triclinic In4AlSb4As (space group P1) / PET-OMat-S (machine-learned potential) / incompressibility 41 GPa
orthorhombic Li2Ga2Te3Se (space group Fmm2) / DFT (PBEsol) / incompressibility 34 GPa
trigonal B6P5N (space group P31m) / MACE-MPA-0 (machine-learned potential) / incompressibility 155 GPa
orthorhombic Ti2MoWSi8 (space group C222) / PET-OMAD-S (machine-learned potential) / incompressibility 169 GPa
orthorhombic Ta5WC6 (space group Cmmm) / PET-OMAD-S (machine-learned potential) / incompressibility 316 GPa
face-centered cubic gold / RPBE / incompressibility 122 GPa; vs expt.: bulk modulus = 165 GPa
trigonal PdNi2 (space group P-3m1) / PET-OMat-S (machine-learned potential) / incompressibility 187 GPa
cubic Ni (nickel) (space group Fm-3m) / DFT (PBEsol) / incompressibility 231 GPa; vs expt.: bulk modulus = 186 GPa